Within PBEsol0+SOC, GeN4SnZn2 (I-4, No. 82) (-0.5% axial strain in the [001] direction) is found to have a calculated smallest direct gap of 2.644 eV.

Within r2SCAN, TlZnRhI6 (P312) (on the lattice of TlCdRhI6) is found to have a calculated smallest direct gap of 1.429 eV.

zinc selenide (P3m1, No. 156) (biaxial ε_∥ = +1%, (0001) plane) was studied in r²SCANh, where its calculated smallest direct gap equals 2.412 eV. Measurements on unstrained ZnSe (cubic, F-43m) find a band gap of 2.67 eV (300 K).

AuBaO4 (P-1, No. 2) was studied in HSE06, where its calculated smallest direct gap equals 2.349 eV.

Within HSE06, ZnGa2GeN4 (I-42m) (+1.5% biaxial strain in the (001) plane) is found to have a calculated smallest direct gap of 2.834 eV. In experiments on unstrained ZnGa2GeN4 (alloy, P63mc), the band gap is 3.02 eV.

Within TASK, wurtzite beryllium oxide (biaxial ε_∥ = +1.5%, (11-20) plane) is found to have a calculated smallest direct gap of 9.605 eV. Experiment gives unstrained BeO (wurtzite, P63mc) a band gap of 10.6 eV.

Hf2KN3 (P-3m1, No. 164) was studied in PBEsol, where its calculated smallest direct gap equals 2.321 eV.

ordered Sn0.125Si0.875 (I-42m, No. 121) (lattice parameters set to GeSi7 values) was studied in mTASK, where its calculated smallest direct gap equals 1.190 eV.

ordered Ga0.25Al0.75N (P-4m2, No. 115) (biaxial ε_∥ = -2.4%, (001) plane) was studied in HSE06, where its calculated smallest direct gap equals 4.716 eV. As measured, Ga0.25Al0.75N (alloy, wurtzite, P63mc) has a band gap of 5.25 eV (film, 300 K, deep-UV photoluminescence).

Within PBEsol, lithium orthoniobate (C2/m, No. 12) is found to have a calculated smallest direct gap of 2.426 eV.

CGaLi (F-43m, No. 216) was studied in PBEsol, where its calculated smallest direct gap equals 1.917 eV.

Within TASK, magnesium cyanamide (R-3m, No. 166) is found to have a calculated smallest direct gap of 6.451 eV.

Within HSE06, Al2H6Ra (R3m, No. 160) is found to have a calculated smallest direct gap of 2.772 eV.

CuAu-ordered In0.5Ga0.5P (P-4m2, No. 115) (-0.5% axial strain in the [001] direction) was studied in HSE06, where its calculated smallest direct gap equals 1.817 eV. When unstrained In0.5Ga0.5P (alloy, F-43m) is measured, the band gap is 1.9 eV (298 K, direct, random alloy (disordered Ga/In)).

Li3SbSe4 (P-43m, No. 215) was studied in DD-RSH-CAM, where its calculated smallest direct gap equals 4.066 eV.

NaAuCdSiS2Se2 (P1) (on the lattice of NaAgCdSiS2Se2) was studied in HSE06, where its calculated smallest direct gap equals 2.649 eV.